Simulation summary

SevenNet-l3i5 (machine-learned potential) predicts that NaIBr2 [R-3m] has a volume per atom of 38 A^3/atom.
PET-OMat-S (machine-learned potential) predicts that monoclinic MgHgCd$_{2}$SSe$_{3}$ [Pm] has a volume per atom of 28 A^3/atom.
PET-OMAD-S (machine-learned potential) predicts that tetragonal WSi (tungsten silicide) [P4/nmm] (+1% [100] uniaxial strain) has a volume per atom of 14 A^3/atom.
mBEEF gives tetragonal RbMgAgTe$_{2}$ (rubidium magnesium silver telluride) [I$\bar{4}$m2] (-1% [001] uniaxial strain) a volume per atom of 33 A^3/atom.
SevenNet-0 (machine-learned potential) gives La2IrCuC [P4/mmm] a volume per atom of 22 A^3/atom.
PET-MAD-S 1.6 (machine-learned potential) predicts that orthorhombic YRh$_{2}$Ga$_{2}$C (yttrium rhodium gallium carbide) [Fmmm] has a volume per atom of 17 A^3/atom.
GGA-PBEsol predicts that tetragonal SnCd$_{2}$SiAs$_{4}$ [I$\bar{4}$] has a volume per atom of 26 A^3/atom.
GGA-PBEsol predicts that monoclinic TiSrBaSeS$_{3}$ [P2$_{1}$] (remark: doubtful: two programs disagree under PBEsol) has a volume per atom of 27 A^3/atom.
LDA predicts that cubic intermetallic W$_{6}$PtGa [Pm$\bar{3}$] has a volume per atom of 15 A^3/atom.
HISS gives ZnS [P42/mnm] a volume per atom of 21 A^3/atom. Experiment gives ZnS (4-layer polytype, P63mc) a volume of 19.81 Å³/atom (diffraction).
r²SCAN predicts that tetragonal CrVMoNbC$_{2}$ [P4mm] has a volume per atom of 11 A^3/atom.
PET-OMAD-S (machine-learned potential) predicts that PbCd2SeTe2 [Cm] (+1.5% uniaxial strain along [010]) has a volume per atom of 35 A^3/atom.